First-principles data

According to LDA, TiSn2Pt2Te10 (P3m1) has a N(E) within ~0.4 eV of E_F of 0.516 states/eV per atom. At the GGA-PBEsol level, Zr4GaCdC2 (P-6m2) shows a calculated energy band gap of 0.00 eV. According to rVV10, CBrN (I4mm) (4 GPa) has a lowest optical phonon frequency at Γ (imaginary shown as negative) of 182.7 cm⁻¹. At the GGA-PBEsol level, TiTa3Si2C6 (P3m1) shows a formation energy per atom of 0.02 eV atom⁻¹. According to r²SCAN, K2AlF6 (P-3m1) (10 GPa) has a calculated energy band gap of 0.00 eV. According to r²SCAN, LaFeSe3 (Pnma) (spins alternating (001) planes) has a total magnetic moment per atom of 0.00 μB per atom. Experiment gives SrIr2B2 (Fddd) a volume of 15.19 Å³/atom (diffraction). At the PET-OMAD-S (machine-learned potential) level, SrIr2B2 (Fddd) shows a volume per atom of 15.0 Å^3/atom. According to r²SCAN, MgCd2ZnTe4 (P-42m) has a lowest optical phonon frequency at Γ (imaginary shown as negative) of 40.44 cm⁻¹. At the GGA-PBEsol level, MgPb3Hg2Te6 (C2) shows a volume per atom of 40.0 Å^3/atom. Experiment gives VN (face-centred cubic, Fm-3m) a density of 6.13 g/cm³. According to r²SCAN, vanadium nitride (VN) (I41md) has a unit cell dimension a of 2.677 angstrom, a c lattice constant of 9.509 angstrom, a mass per unit volume of 6.332 g/cm³ and a mean nearest-neighbour distance of 2.048 angstrom. According to SevenNet-l3i5 (machine-learned potential), Fe7Ge (Fm-3m) has a VRH shear modulus G of 29.77 GPa, an aggregate Young's modulus Y (VRH) of 84.13 GPa, a C11 of 166.8 GPa, a C12 of 158.5 GPa, a C44 of 80.38 GPa and a Poisson's ratio ν_H in the Hill approximation of 0.413. At the GGA-PBEsol level, Ni4CoCu3O8 (R-3m) (on the lattice of Pd4CoCu3O8) (remark: doubtful) shows a total magnetic moment per atom of 0.15 μB per atom. At the r²SCAN level, HfZrRuCo (F-43m) shows a formation energy per atom of -0.56 eV atom⁻¹. According to rVV10, Si2C3 (Imma) (ε_biax = +2.4% in the (010) plane) has a volume per atom of 12.0 Å^3/atom. At the RS-DDH level, Ti4Co3IrP4 (P-43m) shows a calculated lowest direct bandgap of 1.348 eV and a median ħω of optical transitions of 3.840 eV. At the r²SCAN level, Cd4HgS4Te (Cm) (ε_biax = +1.6% in the (001) plane, all other strains zero) shows a direction-averaged in-plane stress σ_ip (positive for tension) of 1.838 GPa.